First-principles data

We ran r2SCAN+U fit to orders, Monte Carlo on FeO2Tl (R-3c) (transition: Néel) and found that its Néel temperature T_N from a fit to the energies of magnetic orderings is 751 K.
When BaMnF4 (Cmc21) is measured, the Néel temperature is 26 K. When BaMnF4 (Cmc21) is calculated with r2SCAN+U fit to orders, Monte Carlo, the Néel temperature T_N from a fit to the energies of magnetic orderings is 23 K.
We ran r2SCAN+U fit to orders, Monte Carlo on F7KMo2 (Fm-3m) (transition: Néel) and found that its Néel temperature T_N from a fit to the energies of magnetic orderings is 264 K.
When FFeO3Sr2 (K2NiF4 type) is measured, the Néel temperature is 358 K. We ran r2SCAN+U fit to orders, Monte Carlo on Ruddlesden–Popper FFeO3Sr2 (transition: Néel) and found that its Néel temperature T_N from a fit to the energies of magnetic orderings is 334 K.
Experimentally, CoF3 (perovskite) has a Néel temperature of 460 K. We ran r2SCAN+U fit to orders, Monte Carlo on CoF3 (P21/c) (transition: Néel) and found that its Néel temperature T_N from a fit to the energies of magnetic orderings is 400 K.
When Rb2Fe4O7 (P-31m) is calculated with r2SCAN+U fit to orders, Monte Carlo, the Néel temperature T_N from a fit to the energies of magnetic orderings is 714 K.
In experiments on K2NiF4 (I4/mmm), the Néel temperature is 96 K (roughly). When layered perovskite potassium tetrafluoronickelate is calculated with r2SCAN+U fit to orders, Monte Carlo, the Néel temperature T_N from a fit to the energies of magnetic orderings is 79 K.
Measurements on KMnF3 (Pm-3m) find a Néel temperature of 87 K (perovskite). We ran r2SCAN+U fit to orders, Monte Carlo on cubic potassium manganese trifluoride and found that its Néel temperature T_N from a fit to the energies of magnetic orderings is 88 K.
Measurements on MnTiO3 (R3c) find a Néel temperature of 24 K (II). When LiNbO3-type manganese(II) titanate is calculated with r2SCAN+U fit to orders, Monte Carlo, the Néel temperature T_N from a fit to the energies of magnetic orderings is 19 K.
As measured, MnO (rock-salt, Fm-3m) has a Néel temperature of 116 K (neutron diffraction). We ran r2SCAN+U fit to orders, Monte Carlo on MnO (manganese monoxide) (Cmc2_1) (transition: Néel) and found that its Néel temperature T_N from a fit to the energies of magnetic orderings is 199 K.
In the lab, Rb2MnCl4 (I4/mmm) shows a Néel temperature of 56.5 K (K2NiF4 type, susceptibility and spin-flop). When Rb2MnCl4 (rubidium tetrachloromanganate(II)) (I4/mmm) is calculated with r2SCAN+U fit to orders, Monte Carlo, the Néel temperature T_N from a fit to the energies of magnetic orderings is 44 K.
When Br3CoTl (R-3c) is calculated with r2SCAN+rVV10 fit to orders, Monte Carlo, the Néel temperature T_N from a fit to the energies of magnetic orderings is 326 K.
We ran r2SCAN+U fit to orders, Monte Carlo on F8RuTi (P2_1/c) (transition: Néel) and found that its Néel temperature T_N from a fit to the energies of magnetic orderings is 12 K.
When CoF6Fe (P2_1/c) is calculated with r2SCAN+U fit to orders, Monte Carlo, the Néel temperature T_N from a fit to the energies of magnetic orderings is 389 K.
We ran r2SCAN+rVV10 fit to orders, Monte Carlo on CaCrSb (P4/nmm) (transition: Néel) and found that its Néel temperature T_N from a fit to the energies of magnetic orderings is 500 K.
We ran r2SCAN+U fit to orders, Monte Carlo on NiMn2F6 (P42/mnm) (transition: Néel) and found that its Néel temperature T_N from a fit to the energies of magnetic orderings is 63 K.
We ran r2SCAN+U fit to orders, Monte Carlo on CoF6FeHe2 (P2/m) and found that its Néel temperature T_N from a fit to the energies of magnetic orderings is 549 K.
We ran r2SCAN+U fit to orders, Monte Carlo on NiO4Te (P2_1/c) (transition: Néel) and found that its Néel temperature T_N from a fit to the energies of magnetic orderings is 48 K.
We ran r2SCAN+U fit to orders, Monte Carlo on Ag2F7Fe3O2 (Ima2) (transition: Néel) and found that its Néel temperature T_N from a fit to the energies of magnetic orderings is 369 K.
Measurements on CoCsO2 (Cmce) find a Néel temperature of 423.7 K (by muon-spin relaxation). We ran r2SCAN+rVV10 fit to orders, Monte Carlo on beta-CoCsO2 (transition: Néel) and found that its Néel temperature T_N from a fit to the energies of magnetic orderings is 465 K.
We ran r2SCAN+U fit to orders, Monte Carlo on CoF6Ni (C2/m) and found that its Néel temperature T_N from a fit to the energies of magnetic orderings is 186 K.
When Cl4CrV (C2/c) (transition: Néel) is calculated with r2SCAN+U+rVV10 fit to orders, Monte Carlo, the Néel temperature T_N from a fit to the energies of magnetic orderings is 116 K.
We ran r2SCAN+U+rVV10 fit to orders, Monte Carlo on K2NiVF6 (P4/mmm) and found that its Néel temperature T_N from a fit to the energies of magnetic orderings is 118 K.
We ran r2SCAN+U fit to orders, Monte Carlo on Ba2Fe4Cr2O11 (R3) (transition: Néel) and found that its Néel temperature T_N from a fit to the energies of magnetic orderings is 568 K.